Q: What does PBE give for zinc blende BP in #216 (+1.5% (001) biaxial strain)?
A: The static k value is 9.3.
In experiments on unstrained BP (F-43m), the static permittivity is 11.

Task: estimate the PBEsol result for CsCaH3 in #221.
Answer: static k value 9.6